Simulation summary

## rutile-type NiF2
PBE+U results
lattice parameter a: 4.759 angstrom
c lattice constant: 3.129 angstrom
observed: a = 4.65, c = 3.083 Å (rutile)

## rock-salt EuSe in Fm-3m
GGA-PBEsol results
lattice parameter a: 5.963 angstrom
observed: a = 6.192 Å (B1)

## LuCo3B2 in P6/mmm
DFT-LDA results
lattice parameter a: 4.846 angstrom
c lattice constant: 2.947 angstrom
observed: a = 4.959, c = 3.035 Å (diffraction)

## Pb3Bi(PO4)3 in Cc
optB86b-vdW results
lattice parameter a: 10.413 angstrom
lattice parameter b: 14.690 angstrom
c lattice constant: 9.010 angstrom
crystallographic angle β: 125.18 deg

## CoSn-type RhPb
optB86b-vdW results
lattice parameter a: 5.707 angstrom
c lattice constant: 4.483 angstrom
observed: a = 5.678, c = 4.428 Å (diffraction)

## hexagonal CrH in P63/mmc
optB86b-vdW results
lattice parameter a: 2.659 angstrom
c lattice constant: 4.322 angstrom
observed: a = 2.719, c = 4.433 Å (powder, 8 K, neutron diffraction)

## tetragonal TlS in I4/mcm
OFR2 results
lattice parameter a: 7.751 angstrom
c lattice constant: 6.849 angstrom
observed: a = 7.787, c = 6.807 Å (synthetic)

## demicheleite-(I) (BiSI) in Pnma
PBE+D3 results
lattice parameter a: 8.457 angstrom
lattice parameter b: 4.158 angstrom
c lattice constant: 10.190 angstrom
observed: a = 8.46, b = 4.14, c = 10.15 Å (diffraction, on the paper's own axes)